Au₂Ag₇In₂Sn (#38) | PET-MAD-S 1.6 (machine-learned potential) | ΔHf 0.0 eV per atom
GeSb₂SeTe₃, neutral missing Se atom (v_Se) in a sheet, 28-atom supercell, referenced to the pure elements | PET-MAD-S 1.6 (machine-learned potential) | energy of formation 1.5 eV
Ga5P2As3 (Imm2), (100) surface, 7.9 Å film | HSE06@PBE | calculated minimum direct energy gap 1.754 eV [expt.: bulk GaAs0.6P0.4 (alloy, F-43m): band gap 1.91 eV (300 K)]
TlAlPAs(010) surface (#6), t_film = 10.4 Å | DFT-LDA | valence band maximum below the vacuum level 5.3 eV
L12 LaPb₃ | vdW-DF | D(E) averaged from about 0.4 eV below to about 0.4 eV above EF 0.632 states/eV per atom
Al₄SeS₃ (#156), P-for-Se substitution (P_Se), 1 out of 4 | PBE+D3(BJ) | calculated widest gap in the density of states around EF 0.596 eV | calculated E_gap (HOMO-LUMO) 0.000 eV
Sn₃Ge₃H₂, two-dimensional structure, Br substitution at the outermost H sites | r2SCAN meta-GGA | work function φ 5.6 eV
HfSSe (#187) | PW91 (remark: doubtful: the average over energy may be far from the value at the Fermi level itself, and can even change the other way) | D(E) averaged from about 0.4 eV below to about 0.4 eV above EF 0.214 states/eV per atom
Ti₂Nb₂CN₃ (#139) | PET-OMat-S (machine-learned potential) | cell volume per atom 11 Å3/atom
MgCdZn₂O₄(010) surface (#38), t_film = 11.8 Å | PBE+D3 (remark: doubtful: it includes the strain energy of another functional's geometry) | specific surface energy 2.4 J/m²
Sc₄MgZnO₈ (#216) | DFT-LDA | hole conductivity effective mass (directional harmonic mean) 1.073 mₑ | mixing energy relative to Sc₂ZnO₄ and Sc₂MgO₄ in the Fd3̄m structure -3.120 meV atom⁻¹
Ge5Si3 (Cm), Sb substituting for Si (site 3 of 3), 1 in 12 | PW91 | calculated widest gap in the density of states around EF 0.467 eV | calculated E_gap (HOMO-LUMO) 0.000 eV
VW2Si6 (Immm) | DFT (PBE) | D(E) averaged from about 0.2 eV below to about 0.2 eV above EF 0.299 states/eV per atom
Ge₂SSe, neutral Se-on-Ge antisite (Se_Ge) (next to 1 S and 2 Se) in a sheet, supercell of 32 atoms | revPBE | calculated widest gap in the density of states around EF 0.285 eV | calculated E_gap (HOMO-LUMO) 0.000 eV
hcp thallium metal(0001) surface, t_film = 8.3 Å | r2SCAN meta-GGA | work function φ 3.7 eV [expt.: Tl (P63/mmc): work function 3.8 eV (photoelectric)]
BiSbI₆ (#146), two-dimensional structure, 2 layers thick | r2SCAN+D3(BJ) | conduction band minimum below the vacuum level 3.9 eV